Computed values

black P (Cmce); HSE06; theoretical band gap: 0.4 eV; vs measured: band gap = 0.33 eV (black phosphorus (orthorhombic), 4.4 K, scanning tunneling spectroscopy)